Computed values

Ba2Mn2BiAs3 (barium manganese bismuth arsenide) in Imm2 by r²SCAN -> mass density 6.20 g/cc
intermetallic YFe2 in P6_3/mmc by r²SCAN -> average volume per atom 16.9 Å³ per atom
Na2CuInF7 (sodium copper indium fluoride) in Imma by r²SCAN -> average volume per atom 13.4 Å³ per atom
La2ZnTiO6 (lanthanum zinc titanium oxide) in P2_1/c by r²SCAN -> energy released on reacting with solid Si 3.42 eV per Si atom, first-stage gravimetric Si uptake capacity 2.9 %
α-F4Mn by HSE06 -> average volume per atom 13.2 Å³ per atom
intermetallic TiFeNiPt in P4/mmm by LDA -> theoretical bandgap energy 0.00 eV
Mn2VO4 in C2/c by r²SCAN (remark: the magnetic order is undecided) -> maximum local moment m_max 3.92 μ_B, spontaneous magnetization 0.00 T, energy of the lowest non-ferromagnetic order relative to the ferromagnetic state -46 meV per magnetic atom
Tl2Ra2O5 (thallium radium oxide) in Cc by PBE -> formation energy per atom -1.49 eV atom⁻¹
As4S12Si3 in P-43m by r²SCAN -> mass density 1.60 g/cc, cohesive energy 3.45 eV atom⁻¹
CsNbMo2Te3 (cesium niobium molybdenum telluride) in P2_1/m by r2SCAN+rVV10 -> mass density 6.35 g/cc, E_compound − E_competing phases 11 meV per atom, cohesive energy 4.50 eV atom⁻¹
intermetallic GdMgPd2 in Fm-3m by PBE -> modulus of elasticity in shear 19 GPa, elastic modulus 52 GPa
ZrMnAs in P4/nmm by r²SCAN -> formation energy per atom -0.84 eV atom⁻¹
Eu2Os2I in P63/mmc by r2SCAN+rVV10 (remark: the magnetic order is undecided) -> maximum local moment m_max 6.80 μ_B, spontaneous magnetization 1.18 T, modulus of the electron spin polarization P(E_F) 27 %, energy of the lowest non-ferromagnetic order relative to the ferromagnetic state 3 meV per magnetic atom
Cs2MgPt2Se4 (cesium magnesium platinum selenide) in Fmmm by HSEsol -> formation energy per atom -1.01 eV atom⁻¹
Be2Mg3N10Si5 in P1 by r²SCAN -> magnetic moment 0.00 μ_B/atom
LiCu3Se3 (lithium copper selenide) in R-3m by r²SCAN -> magnetic moment 0.00 μ_B/atom
(C2H3N3)2(I2) in P-1 by r2SCAN+D4 -> formation energy per atom 0.01 eV atom⁻¹
KBaBiCl6 in P31c by r2SCAN+rVV10 -> mass density 3.94 g/cc, E_compound − E_competing phases 38 meV per atom, cohesive energy 3.58 eV atom⁻¹
LiLaReO5 (lithium lanthanum rhenium oxide) in C2/c by r²SCAN -> theoretical bandgap energy 0.40 eV
RbN3 in R-3m by r2SCAN+rVV10 -> formation energy per atom -0.19 eV atom⁻¹ [measured: RbN3 (I4/mcm): formation enthalpy -0.29 kJ/mol]
LaIr3B2 (lanthanum iridium boride) in P6/mmm by r²SCAN -> mass density 14.70 g/cc, cohesive energy 6.99 eV atom⁻¹, electronic density of states at the Fermi level N(E_F) 0.31 per eV per atom
ringwoodite (Mg2O4Si) by r²SCAN -> modulus of elasticity in shear 129 GPa, elastic modulus 316 GPa [measured: shear modulus 119 GPa (γ, ringwoodite, spinel, single crystal, 298 K); Mg2O4Si (orthorhombic, Pnma): Young's modulus 201 GPa (polycrystal, 293 K, isotropic average from single-crystal data)]
RhPb2 in I4/mcm by r²SCAN -> formation energy per atom -0.10 eV atom⁻¹
As2NiO6Ti in R3 by r2SCAN+rVV10 -> bulk elastic modulus 48 GPa
Lu3Cu3Sb4 in I-43d by HSE06 -> theoretical minimum vertical gap between the valence and conduction bands 0.82 eV
As2Be4Mn2Te3 in I-4m2 by r2SCAN+rVV10 -> average volume per atom 20.2 Å³ per atom
TlAgCd2Se4 in Pmn21 by HSE06 -> theoretical bandgap energy 0.75 eV
MgScTe2 in R3m by r²SCAN -> average volume per atom 26.1 Å³ per atom
CaBeO2 (calcium beryllium oxide) in I-42d by r²SCAN -> modulus of elasticity in shear 56 GPa, elastic modulus 149 GPa
Heusler Co2GaTa, transition: Curie by PBE linear response, mean field -> T_C^MFA (linear response) 599 K
chalcopyrite AgInSe2 by a Pourbaix diagram (r2SCAN+rVV10, with tabulated energies of ions and oxides) -> maximum aqueous decomposition free energy ΔG_pbx between −0.7 and 0.7 V at pH 13 0.85 eV atom⁻¹
Ba2CuSnO5 in P4/mmm by r2SCAN+rVV10 -> theoretical bandgap energy 1.10 eV